Simulation summary

DFT-PBEsol predicts that a neutral native Sc interstitial (Sc_i) in Sc4AuGa3 (Pmm2) (32-atom cell, from the pure elements) has an E_form of 2.74 eV.
DFT-PBEsol predicts that a P-on-B substitution (PB) in Mn2B (I4/mcm) (1 in 8) has an electronic DOS in a window of about ±0.4 eV centered on the Fermi energy of 1.005 states/eV per atom.
r2SCAN+SOC gives neutral Ge on the Cu site (GeCu) in SrCuGe (P6_3/mmc) (24-atom cell, from the pure elements) an E_form of -1.17 eV.
HISS predicts that a (100)-oriented SrMg4Ga2 surface (Cmmm) (9.0 Å film) has an E_vac − EF of 3.30 eV.
SG4 gives a (001)-oriented slab of LaRuSn (about 10 Å thick (on the ordered crystal's own axes), with Y for the outermost La) an E_vac − EF of 3.19 eV.
GAM predicts that a neutral Y-on-Os antisite in Ra2YOsO6 (I4/mmm) (40-atom cell, from the pure elements) (remark: not the ground state; doubtful: it includes the strain energy of another functional's geometry) has an E_form of -3.14 eV.
HSE06+D3 predicts that an isolated sheet of Sn3PtS8 (P2/m) (1 layer) has a mean distance to the closest neighbouring atom of 2.478 Å, a distance between the outermost atomic planes of 2.947 Å, a lattice parameter a of 3.615 Å and a b-axis length of 12.47 Å.
In the lab, Ag2CdGeS4 (Pna21) shows a band gap of 2.32 eV (UV/vis/NIR diffuse reflectance). DFT-PBEsol gives wurtz-stannite Ag2CdGeS4 a calculated Eg of 0.54 eV.
r2SCAN+D3(BJ) gives V2Te (P4/nmm) a lattice parameter a of 3.213 Å and a length of lattice vector c of 10.36 Å.
optB88-vdW gives Ru5Pt3 (Cmm2) an electronic DOS in a window of about ±0.4 eV centered on the Fermi energy of 1.216 states/eV per atom.
BEEF-vdW predicts that neutral Zn on the Al site (ZnAl) (next to 4 Ag, 3 Al and 5 Zn) in Ag3Zn4Al4 (P-1) (33-atom cell) has an electronic DOS in a window of about ±0.4 eV centered on the Fermi energy of 0.309 states/eV per atom.
DFT (r2SCAN) gives neutral Au on the Ni site (AuNi) in NiAu4Cu2 (I4/mmm) (28-atom cell) a mean outward displacement of first-shell atoms from the defect site of 0.059 Å and a maximum host-atom displacement of 0.081 Å.
DFT-PBEsol gives RbScGeCl6 (P312) (remark: doubtful) a hole effective mass (harmonic mean over directions) of 7.450 m_e.
HISS gives the (101) surface of Fe4Pt5Ni (P4/mmm) (10.6 Å film) an E_vac − EF of 4.53 eV.
hybrid DFT (HSE06) gives a neutral P vacancy in SrInP (P3m1) (27-atom cell, from the pure elements) (remark: doubtful: it includes the strain energy of another functional's geometry) an E_form of 2.78 eV.
In experiments on TiNi2Al (Fm-3m), the band gap is 0 eV (Heusler, a metal, no gap). DFT (r2SCAN) predicts that TiNi2Al (Fm-3m) has a calculated Eg of 0.00 eV.
rev-vdW-DF2 predicts that an Ir-on-W substitution (IrW) in alpha-WP2 (1 in 12) (remark: doubtful: it includes the strain energy of another functional's geometry) has a substitutional energy of 0.83 eV.
vdW-DF2 gives SrCaCu4O6 (Pmm2) an electronic DOS in a window of about ±0.4 eV centered on the Fermi energy of 0.298 states/eV per atom.
DFT-PBEsol predicts that In2BP3 (I-4m2) has a ΔEf of 0.04 eV/atom.
MS0 gives a (11-20)-oriented Zr2C surface (R-3m) (5.0 Å film) a calculated Eg of 0.00 eV.
r2SCAN+SOC gives Ta8Sn (I4/mmm) a calculated Eg of 0.00 eV.
hybrid DFT (HSE06) gives a neutral As vacancy (site 2 of 3) in In6P2As3Sb (C2) (36-atom cell, from the pure elements) (remark: doubtful: it includes the strain energy of another functional's geometry) an E_form of 2.98 eV.
DFT-PBEsol gives InGaAl4Sb4As2 (Cm) a ΔH_mix relative to InGaAl4Sb6 (Cm) and InGaAl4As6 (Cm) of 29.34 meV atom⁻¹.
r2SCAN+D3(BJ) predicts that an isolated sheet of BSe (R-3m) (4 layers) has a freestanding-film absorptance A(589 nm) of 0.000 % and a freestanding-film absorptance A(193 nm) of 49.21 %.
r2SCAN+SOC gives a neutral Ga vacancy (VGa) (5-fold site) in Ca2Ir4Ga3Sn (P-4m2) (30-atom cell, from the pure elements) (remark: doubtful: it includes the strain energy of another functional's geometry) an E_form of 3.09 eV.
hybrid DFT (HSE06) predicts that a (010)-oriented Pd3Ag2Sn surface (Cmmm) (6.1 Å film) has an electronic DOS in a window of about ±0.2 eV centered on the Fermi energy of 0.190 states/eV per atom.
DFT (LDA) predicts that a P-on-N substitution (PN) (next to 1 Ge and 2 Si) in GeSiN2O (Pmm2) (1 in 16) (remark: doubtful: it includes the strain energy of another functional's geometry) has a substitutional energy of 2.75 eV.
DFT-PBEsol predicts that a (100)-oriented TiNb3Ga2 surface (Cmmm) (10.7 Å film) has a surface formation energy of 2.28 J m⁻².
hybrid DFT (HSE06) predicts that a (100)-oriented slab of Y4Ru3Ni (about 7 Å thick ({110} on the underlying cubic axes), with Pd for the outermost Ni) has an electronic DOS in a window of about ±0.2 eV centered on the Fermi energy of 0.648 states/eV per atom.
hybrid DFT (HSE06) gives CsRbTeCl4Br2 (I-4m2) an atomic volume of 35.0 Å3/atom.
MACE-MPA-0 (machine-learned potential) predicts that a neutral C interstitial in Ag12Zn3Ga (P4/mmm) (32-atom cell, from the pure elements) has an E_form of 3.37 eV.
hybrid DFT (HSE06) predicts that a (001)-oriented Hg3ZrSe2Br6 surface (P2_1/c) (13.5 Å film) has an electron affinity (EA) of 4.11 eV.